With PBE+D3(BJ), we obtain for Hg₂Zn₂S₃Se [P3m1, No. 156] (remark: doubtful: it includes the strain energy of another functional's geometry) a ΔE_f of -0.45 eV per atom. Experimentally, PtO2 (phase not stated) has a formation enthalpy of -134 kJ/mol, or -0.464 eV/atom (298 K). With rSCAN, we obtain for rutile PtO₂ [P4₂/mnm, No. 136] (remark: doubtful: it includes the strain energy of another functional's geometry) a ΔE_f of -0.58 eV per atom. With PBEsol, we obtain for CaMgV₂P₄ [P4/mmm, No. 123] (remark: doubtful: it includes the strain energy of another functional's geometry) a ΔE_f of -0.38 eV per atom. With MACE-MPA-0 (machine-learned potential), we obtain for Li₂SrTaNbO₇ [P4/nmm, No. 129] a ΔE_f of -2.86 eV per atom. With rSCAN, we obtain for HfSi₃C₂Ge₂ [P3m1, No. 156] (remark: doubtful: it includes the strain energy of another functional's geometry) a ΔE_f of 0.12 eV per atom. Calculations on ScZrTaV [Pmm2, No. 25] with PBEsol yield a ΔE_f of 0.27 eV per atom. With PBE, we obtain for ordered InCl₀.₅Br₀.₅ [P4/mmm, No. 123] a ΔE_f of -0.75 eV per atom. Calculations on Ni₃Sn₂Sb₂ [C2/m, No. 12] with PBE yield a ΔE_f of -0.18 eV per atom. With PBE, we obtain for Ir₂CoNi₅Si₈ [Pm, No. 6] a ΔE_f of -0.56 eV per atom. Calculations on GaVO₄ [Cmmm, No. 65] with r2SCAN (remark: doubtful: it includes the strain energy of another functional's geometry) yield a ΔE_f of -2.25 eV per atom. With MACE-MPA-0 (machine-learned potential), we obtain for RuCo [R3̄m, No. 166] (remark: not the ground state) a ΔE_f of 0.20 eV per atom. Calculations on Au₃Ag₂Cu₂Al₂ [P3m1, No. 156] with PBEsol yield a ΔE_f of -0.17 eV per atom. With PBE+U, we obtain for Gd₁₀NiSb₅ [I422, No. 97] a ΔE_f of -0.78 eV per atom. With MACE-MPA-0+D3(BJ) (machine-learned potential), we obtain for ordered WS₁.₂₅Se₀.₇₅ [Pm, No. 6] (Pm-ordered, unlike-pair fraction 45%) a ΔE_f of -0.80 eV per atom. Calculations on Sc3Al [P63/mmc] with PBEsol yield a ΔE_f of -0.28 eV per atom. Calculations on PdNi₃Si₄ [Pmc2₁, No. 26] with PBE yield a ΔE_f of -0.49 eV per atom. With SevenNet-0 (machine-learned potential), we obtain for Ga₂O₂Se [I4/mmm, No. 139] a ΔE_f of -1.11 eV per atom. With PET-OMat-S (machine-learned potential), we obtain for MnPtNi6 [P4/mmm] a ΔE_f of -0.09 eV per atom. Calculations on Fe₃CoNi [R3m, No. 160] with MACE-MPA-0 (machine-learned potential) yield a ΔE_f of 0.07 eV per atom. Calculations on Ti₃NiSi₈ [Pm3̄m, No. 221] with BLYP (remark: doubtful: it includes the strain energy of another functional's geometry) yield a ΔE_f of 0.04 eV per atom. Calculations on BaZnOSe [Pm, No. 6] with SevenNet-l3i5 (machine-learned potential) yield a ΔE_f of -1.64 eV per atom. With LAK, we obtain for MgSn₅O₆ [Cm, No. 8] (remark: doubtful: it includes the strain energy of another functional's geometry) a ΔE_f of -1.63 eV per atom. As measured, PdSn4 (Ccce) has a formation enthalpy of -135 kJ/mol. Calculations on PdSn₄ [Ccce, No. 68] with PBEsol yield a ΔE_f of -0.28 eV per atom. Calculations on Er₃Ho₉Mn₂Bi₄ [Pm, No. 6] with PBE yield a ΔE_f of -0.40 eV per atom. Calculations on Ni₂Ga [P6₃/mmc, No. 194] with PBEsol yield a ΔE_f of -0.37 eV per atom. With PBE, we obtain for NiPtAg₂Ru₄ [P4/mmm, No. 123] (remark: doubtful: it includes the strain energy of another functional's geometry) a ΔE_f of 0.65 eV per atom. Calculations on Ga5SbN4As2 [P3m1] with PBEsol yield a ΔE_f of -0.21 eV per atom. Calculations on InBN₂ [P6̄m2, No. 187] with LDA yield a ΔE_f of 0.99 eV per atom. Calculations on K₆NI₃ [Fm3̄m, No. 225] with r2SCAN+D3(BJ) (remark: doubtful: it includes the strain energy of another functional's geometry) yield a ΔE_f of -0.94 eV per atom. With PBE+U, we obtain for Eu3Ga2Al3 [P63/mmc] a ΔE_f of -0.41 eV per atom. Calculations on Sr₃Hg [Fm3̄m, No. 225] with r2SCAN (remark: doubtful: it includes the strain energy of another functional's geometry) yield a ΔE_f of -0.06 eV per atom. Calculations on TiRu₂Cu [P4/mmm, No. 123] with PET-MAD-S 1.6 (machine-learned potential) yield a ΔE_f of -0.18 eV per atom.